Computed values

1. Fe13Zn3 intermetallic (Pm-3m): Meep, on r²SCAN wire-grid polarizer extinction ratio at 365 nm 30.4 dB, 365 nm transmittance as a wire-grid polarizer 68 %
2. CeNiTeO6 (P42nm): r²SCAN+U ΔHf -2.01 eV/atom
3. Ba2Cu2O10PtSrY2 (C2/m): Boltzmann equation in r²SCAN+U coherence fraction κC/κL at 300 K (r2SCAN+U, BTE) 10.34 %, mean relative phonon linewidth at 300 K (BTE, r2SCAN+U) 2.02 %
4. Y3Zr2N4 (yttrium zirconium nitride) (P-3m1): r²SCAN site magnetic moment (max.) 0.12 μ_B, saturation magnetization 0.00 T, abs(P(EF)) 0.00 %
5. BaDy2CoO5 (barium dysprosium cobalt oxide) (Immm): r²SCAN+U average volume per atom 13.8 Å³/atom [lab value: volume = 13.93 Å³/atom (diffraction)]
6. CdGaSbTe (Pmn21), gap: HSE06, wavelength: 589, thickness: 500: an independent-particle absorption spectrum (r²SCAN, shifted to HSE06's gap) theoretical offset of the absorption edge above Eg 0.14 eV, refractive index n (λ = 589 nm) 3.92, birefringence at 589 nm 0.107
7. Ga (Fm-3m): r²SCAN+rVV10 theoretical density 6.60 g/cm^3, crystal binding energy relative to isolated atoms 2.91 eV/atom, DOS at the Fermi level 0.398 per eV per atom [lab value: Ga (Cmce): density = 5.9 g/cm³ (298 K, rounded value), cohesive energy = 2.82 eV per atom (sublimation energy)]
8. CuFNbO3 (P-1), temperature: 300, mass of: Cu, mass: 200.0: Boltzmann equation in the hybrid HSE06, with Cu's mass set to 200 (remark: without scattering by spins) ⟨κl⟩ (300 K, BTE, HSE06, one element assigned a different mass) 6.15 W/(m·K), lattice thermal conductivity along the most conductive direction at 300 K from the Boltzmann transport equation (HSE06, atomic mass of one element changed) 7.89 W/(m·K), lattice thermal conductivity along the least conductive direction at 300 K (BTE, HSE06, atomic mass of one element changed) 3.32 W/(m·K), lattice thermal conductivity anisotropy ratio κ_max/κ_min at 300 K (BTE, HSE06, one element's mass changed) 2.37, HSE06-BTE mean phonon thermal conductivity κph at 300 K with no isotope disorder and the mass of one element substituted 6.20 W/(m·K), HSE06 phonon BTE thermal conductivity in the a direction at 300 K with a modified mass for one atomic species 6.36 W/(m·K)